Ta5V (space group Cmmm) by WC => density of states within about 0.2 eV of the Fermi level 1.466 states/eV per atom
Al6P5As (space group C222) by GFN1-xTB (tight binding) => elastic Debye temperature 453.5 K
Na2LaYSe4 (space group P2/m) by MACE-MPA-0 (machine-learned potential) => volume 27.8 Å³ per atom
3R-NbS2 (space group R3m), shear strain of +2.25% between the [11-20] and [1-100] directions by r2SCAN+D3(BJ) => lowest optical phonon at the zone centre (negative if imaginary) 217.9 cm⁻¹
BaPtZn3 (space group I4mm) by r2SCAN => energy of formation -0.46 eV per atom
SnSe2O6 (space group P21/c) by r2SCAN => volume 15.0 Å³ per atom
CaRhPtO6 (space group P312) by SCAN+rVV10 => net moment 0.33 μB per atom
Ti2MoGeSi5 (space group C2) by r2SCAN+SOC => density of states within about 0.2 eV of the Fermi level 0.278 states/eV per atom
CdZrO3 (space group Pnma) by PBEsol (remark: without LO-TO splitting) => top optical phonon 742 cm⁻¹
Ti2IrSi3 (space group P4/mmm) by LDA => density of states within about 0.2 eV of the Fermi level 0.531 states/eV per atom
Pd2AgGa2 (space group P-3m1) by PBEsol => volume 16.7 Å³ per atom
BeCdSe2 (space group Pmn21) by r2SCAN+D3(BJ)-ATM => mean electronic relative permittivity 6.156, long-wavelength refractive index (mean over directions) 2.481
MgZnCuInS4 (space group I-4) by PBEsol (remark: doubtful) => static permittivity 9.7
CsMg4PAs2 (space group P4/mmm) by HISS => elastic Debye temperature 278.2 K
K2Li2SeTe (space group P4mm) by r2SCAN+D3(BJ) => energy of formation -1.35 eV per atom
TaIr2Cu (space group I4/mmm), -1.6% isotropic strain within the (001) plane by PBEsol => lowest optical phonon at the zone centre (negative if imaginary) 133.3 cm⁻¹
MgCd2HgSe4 (space group I-42m), +1.2% isotropic strain within the (001) plane by PET-MAD-S 1.6 (machine-learned potential) (remark: without LO-TO splitting) => top optical phonon 277 cm⁻¹
Y2CBr2 (space group R-3m), shear strain of +3.6% between the [11-20] and [0001] directions by r2SCAN+D3(BJ) => lowest optical phonon at the zone centre (negative if imaginary) 77.65 cm⁻¹
HgAlSBr (space group P3m1) by r2SCAN+D3(BJ) => mean electron mass 0.33 electron masses
Cu2Si (space group Fm-3m) by PBEsol => energy of formation 0.03 eV per atom
MnCo2Ge (space group Fm-3m), -4.5% biaxial strain in the (001) plane, other dimensions held by HSE06 => density of states within about 0.2 eV of the Fermi level 0.234 states/eV per atom, spin polarisation near the Fermi level 42.58 %, largest spin moment on one atom 3.456 μB, energy relative to the unstrained cell 58.81 meV/atom, mean in-plane stress, positive in tension -21.25 GPa [experiment: unstrained MnCo2Ge (Fm-3m): ordered moment 3.25 μB (for Mn, XMCD)]
Cu2Ga2Se3S (space group C2) by r2SCAN (remark: without LO-TO splitting) => top optical phonon 327 cm⁻¹
rock salt VC, shear strain of +3.38% between the [110] and [001] directions by LDA => computed band gap 0.00 eV [experiment: unstrained VC (NaCl type, Fm-3m): band gap 0 eV (a metal, no gap)]
Sc2SnSiO7 (space group Cm) by HSE06 => computed band gap 5.85 eV
Hf3Al2B4 (space group R32), -0.8% uniaxial strain parallel to [1-100] by r2SCAN => density of states within about 0.2 eV of the Fermi level 0.126 states/eV per atom, energy relative to the unstrained cell 0.725 meV/atom, uniaxial stress, positive in tension -2.384 GPa
LuTaSe4 (space group P2/c), -2% uniaxial strain parallel to [010] by r2SCAN => lowest optical phonon at the zone centre (negative if imaginary) 53.06 cm⁻¹
KLiS (space group P-6m2) by PET-MAD-S 1.6+D3(BJ) (machine-learned potential) => shear modulus (Hill average) 21.42 GPa, Young's modulus (Hill average) 51.97 GPa, elastic constant C11 70.66 GPa, elastic constant C12 19.43 GPa, elastic constant C13 10.01 GPa, elastic constant C33 55.35 GPa
Pt2CuAl (space group P4/mmm) by r2SCAN => volume 13.7 Å³ per atom
Sr2La2Ag2Se5S (space group C2/m) by PET-OMAD-S (machine-learned potential) => bulk modulus 39 GPa
NaAg3HfS4 (space group P-43m), shear strain of +1.12% between the [001] and [110] directions by MACE-MPA-0+D3(BJ) (machine-learned potential) => energy relative to the unstrained cell 0.093 meV/atom, shear stress 0.108 GPa
alpha-Ta2C (space group P-3m1), +1.6% biaxial strain in the (11-20) plane, other dimensions held by r2SCAN+SOC => density of states within about 0.2 eV of the Fermi level 0.194 states/eV per atom, energy relative to the unstrained cell 13.76 meV/atom, mean in-plane stress, positive in tension 9.676 GPa
B5N4P (space group I-4), +0.8% uniaxial strain parallel to [001] by TASK => computed band gap 3.76 eV